{"compound": "MoWY2Ge2C", "space_group": "Cm", "method": "DFT-r2SCAN", "lattice parameter a [angstrom]": 11.07, "lattice constant b [angstrom]": 3.857, "c [angstrom]": 7.162, "density [g/cm^3]": 8.054, "mean nearest-neighbour (NN) spacing [angstrom]": 2.343, "∠(a, c) of the conventional cell [°]": 124.0}
{"compound": "D022 VPd3", "space_group": "I4/mmm", "method": "MACE-MPA-0 (machine-learned potential)", "remark": "not the ground state", "average volume per atom [A^3/atom]": 14.8, "measured": "volume = 14.34 Å³/atom (diffraction)"}